Simulation summary

compound & symmetry & theory & result & lab value \\
\hline
TlGaCl4 & I41/a & optB86b-vdW & magnetic moment per atom 0.00 Bohr magnetons per atom & - \\
Li2YScO4 & I-4m2 & r²SCANh & cell volume per atom 11.4 Å³/atom & - \\
orthorhombic LiO$_{3}$V & Cmce, No. 64 & r²SCAN+rVV10 & E$_{form}$ -2.53 eV atom⁻¹ & - \\
cubic In$_{3}$Pd$_{4}$Tm & Im$\bar{3}$m, No. 229 & PBE & shear modulus μ 27.9 GPa; Young modulus 77 GPa & - \\
U5Ge4 & P63/mcm & r²SCAN & cell volume per atom 23.1 Å³/atom & - \\
Ag2SnTe3 & Imm2 & r²SCAN & theoretical density 5.91 g/cm³; energy above the convex hull of competing phases -3 meV/atom; cohesive energy of the solid 2.79 eV atom⁻¹; electronic density of states at the Fermi level N(E$_{F}$) 0.087 per eV per atom & - \\
SrLa2O4 & I-42d & a learned potential, on a structure that the potential relaxed and DFT didn't & mean atomic volume of the structure optimised with a machine-learned potential and not with DFT 15.07 Å³/atom; MLFF formation energy E$_{form}$ of the MLFF-optimised structure without DFT re-optimisation -3.497 eV atom⁻¹; energy relative to competing phases from a machine-learning potential, on a geometry optimized with the potential but not with DFT 61 meV/atom & - \\
tetragonal CdKP & P4/nmm, No. 129 & r²SCAN+rVV10 & shear modulus μ 20 GPa; Young modulus 50 GPa & - \\
orthorhombic LaPtSn & Cmc2$_{1}$, No. 36 & r²SCAN & energy above the convex hull of competing phases 33 meV/atom; electronic density of states at the Fermi level N(E$_{F}$) 0.43 per eV per atom & - \\
ZnV2O6 & I4/mmm & PBE & cell volume per atom 27.8 Å³/atom & ZnV2O6 (C2): volume = 11.07 Å³/atom (diffraction) \\
trigonal MgN$_{4}$V$_{2}$ & P$\bar{3}$m1, No. 164 & a learned potential, which relaxed it where DFT didn't & MLIP-relaxed volume 11.07 Å³/atom; MLFF formation energy at the MLFF-optimized geometry -0.643 eV atom⁻¹; MLIP E$_{hull}$ (MLIP-relaxed structure) 294 meV/atom & - \\
tetragonal Hf$_{3}$Os$_{4}$W & I4/mmm, No. 139 & r²SCAN & magnetic moment per atom 0.00 Bohr magnetons per atom & - \\
tetragonal LiP$_{4}$Ru$_{4}$Zn & P4/mmm, No. 123 & r²SCAN & theoretical density 6.86 g/cm³; cohesive energy of the solid 4.78 eV atom⁻¹; electronic density of states at the Fermi level N(E$_{F}$) 0.482 per eV per atom & - \\
LiC & Immm & PBE & cell volume per atom 11.8 Å³/atom & volume = 11.99 Å³/atom (diffraction) \\
orthorhombic Bi$_{2}$O$_{5}$Se & Cmc2$_{1}$, No. 36 & r²SCAN & energy above the convex hull of competing phases 26 meV/atom & - \\
tetragonal CsCuF$_{4}$ & I4/mcm, No. 140 & PBE & E$_{form}$ -1.95 eV atom⁻¹ & - \\